Computed values

MS1 predicts that the (100) surface of Ni2Si (P4/nmm) (11.9 Å film) has a calculated band gap of 0.0 eV. In the lab, bulk Ni2Si (Pnma) shows a band gap of 0 eV (metallic, no gap).

WC predicts that a (100)-oriented surface of orthorhombic Al2 Au1 Ga1 La1 (Imm2, no. 44) (6.5 Å film) has a calculated band gap of 0.0 eV.

HSE06 predicts that a (001)-oriented surface of orthorhombic Al2 Ni1 Ti1 (Cmcm, no. 63) (15.6 Å film) has a calculated band gap of 0.0 eV.

r2SCAN gives a (110)-oriented surface of tetragonal Bi1 Ca1 (P4/mmm, no. 123) (13.1 Å film) a calculated band gap of 0.0 eV.

PBE0 predicts that LaY3Zr4O14 (R-3m) has a calculated band gap of 5.4 eV.

LDA predicts that a (110)-oriented surface of tetragonal Co1 Fe2 Mn1 Pt2 (P4mm, no. 99) (5.6 Å film) has a calculated band gap of 0.0 eV.

AM05 gives Cs2AsPS6 (Imm2) a calculated band gap of 1.5 eV.

r2SCAN predicts that a (101)-oriented surface of tetragonal Ba1 Bi2 Mn2 (I4/mmm, no. 139) (8.6 Å film) (remark: not the ground state) has a calculated band gap of 0.0 eV.

HSE06+D3(BJ) gives a sheet of Zr3NbTe8 (R-3m) (2 layers) a calculated band gap of 0.0 eV.

HSE06 predicts that orthorhombic Ba3 O2 S3 Si1 (Cmm2, no. 35) has a calculated band gap of 3.8 eV.

r2SCAN+rVV10 gives a (100)-oriented surface of tetragonal La2 Ni4 P3 (I-4m2, no. 119) (5.9 Å film) a calculated band gap of 0.0 eV.

r2SCAN predicts that orthorhombic Bi1 In1 Pd4 Sb2 (Imm2, no. 44) has a calculated band gap of 0.0 eV.

HSEsol+SOC gives a (100)-oriented surface of tetragonal B2 C2 Sr1 (P4/mbm, no. 127) (10.8 Å film) a calculated band gap of 0.7 eV.

HSE03+SOC predicts that Li2HgHF6 (C2/m) has a calculated band gap of 0.0 eV.

HSE12s predicts that a (001)-oriented surface of orthorhombic Al1 Ru6 Ti5 (Immm, no. 71) (12.9 Å film) has a calculated band gap of 0.0 eV.

HSE06 predicts that a (10-10)-oriented surface of hexagonal Al1 Mg1 Zr1 (P-62m, no. 189) (6.8 Å film) has a calculated band gap of 0.0 eV.

r2SCAN predicts that a (100)-oriented surface of orthorhombic Al1 Ga2 Hf2 (Fdd2, no. 43) (7.0 Å film) has a calculated band gap of 0.0 eV.

HSE06 predicts that a (001)-oriented surface of B19′ NiTi (13.9 Å film) has a calculated band gap of 0.0 eV. Experimentally, bulk NiTi (martensite, P21/m) has a band gap of 0 eV (metallic, no gap).

r2SCAN predicts that a (10-11)-oriented surface of AlB2-type ScB2 (P6/mmm, no. 191) (17.1 Å film) has a calculated band gap of 0.0 eV. Experimentally, bulk ScB2 (P6/mmm) has a band gap of 0 eV (a metal, no gap).

mBEEF predicts that a (10-11)-oriented surface of rhombohedral Ag4 In1 (R-3m, no. 166) (7.7 Å film) has a calculated band gap of 0.0 eV.

r2SCAN0 predicts that rhombohedral Ca3 Mn1 Ni1 O6 (R-3c, no. 167) (remark: not the ground state) has a calculated band gap of 5.1 eV.

DSH predicts that Cd2Ge2P3As (C2) has a calculated band gap of 1.3 eV.

evGW0@r2SCAN predicts that the (001) surface of MgBi2O6 (P42/mnm) (4.9 Å film) has a calculated band gap of 3.9 eV. In experiments on bulk MgBi2O6 (P42/mnm), the band gap is 1.8 eV (powder, optical band gap).

r2SCAN gives tetragonal Al4 Co2 Nb1 Ru3 (P4mm, no. 99) a calculated band gap of 0.0 eV.

PBEsol gives a (11-20)-oriented surface of trigonal Cu2 Ga2 Sc1 Y1 (P-3m1, no. 164) (8.5 Å film) a calculated band gap of 0.0 eV.

HSE12s+SOC gives a film, in (100) orientation, of Pt1 Te5 (about 10 Å thick, with S for the outermost Te) a calculated band gap of 0.0 eV.

HISS predicts that a (100)-oriented surface of monoclinic Al1 Ni4 Zn1 (C2/m, no. 12) (7.6 Å film) has a calculated band gap of 0.0 eV.

SCAN gives monoclinic Ca2 Mg3 O6 Sr1 (C2/m, no. 12) a calculated band gap of 4.6 eV.

HSE06 predicts that CsHBr2 (I4/mcm) has a calculated band gap of 5.7 eV.

HSE06 predicts that orthorhombic Ge2 Y1 (Fddd, no. 70) has a calculated band gap of 0.0 eV. Experiment gives Ge2 Y1 (phase not stated) a band gap of 0 eV (a metal, no gap).

optPBE-vdW predicts that monoclinic Co1 Nb4 Ru5 (C2/m, no. 12) has a calculated band gap of 0.0 eV.

HSE12 gives a (010)-oriented surface of orthorhombic Cd1 Mg1 S2 (Pna2_1, no. 33) (12.2 Å film) a calculated band gap of 3.9 eV.